Simulation summary

formula & space group & case & theory & remark & CBM depth below vacuum [eV] & experimental value \\
\hline
silver(I) nitrite (AgNO$_2$) & Imm2 & isolated sheet, 3-layer & r²SCAN+D3(BJ) & - & 5.4 & - \\
vanadium difluoride (VF$_2$) & P4$_2$/mnm & (001) surface plane, d$_{slab}$ = 8.2 Å & LDA+U & - & 2.5 & - \\
Ga2PAs & Pmc21 & (110) surface, 3.4 Å film & GGA-PBE & - & 3.4 & - \\
Bi2Se2Te & - & sheet & revPBE+D3(BJ) & - & 4.7 & - \\
common salt (NaCl) & - & (001) surface plane, d$_{slab}$ = 14.0 Å & GGA-PBE & - & 1.6 & NaCl (Fm-3m): electron affinity 0.8 eV (published photoelectric threshold minus luminescence-excitation gap) \\
rocksalt lead monoselenide & Fm-3m & (001) surface plane, d$_{slab}$ = 15.2 Å & GGA-PBE & - & 3.6 & PbSe (Fm-3m): electron affinity 4.2 eV \\
BaAg$_2$TiS$_4$ & I222 & (010) surface plane, d$_{slab}$ = 10.5 Å & HSE & - & 4.3 & - \\
In$_3$NAs$_2$ & Imm2 & (100) surface plane, d$_{slab}$ = 4.0 Å & GGA-PBEsol & - & 3.7 & - \\
wurtzite gallium(III) antimonide & P6$_3$mc & (11-20) surface plane, d$_{slab}$ = 10.8 Å & GGA-PBEsol & - & 3.9 & GaSb (F-43m): electron affinity 4.06 eV (approximate value) \\
1T-platinum(IV) selenide & P-3m1 & isolated sheet, 1L nanosheet & LDA & - & 4.6 & - \\
ordered In$_{0.6}$Al$_{0.4}$As$_{0.4}$Sb$_{0.6}$ & Imm2 & (100) surface plane, d$_{slab}$ = 4.4 Å & r²SCAN & - & 3.8 & - \\
GeSb$_2$Se$_2$Te$_2$ & R3m & isolated sheet, 1L nanosheet & rev-vdW-DF2 & doubtful & 5.5 & - \\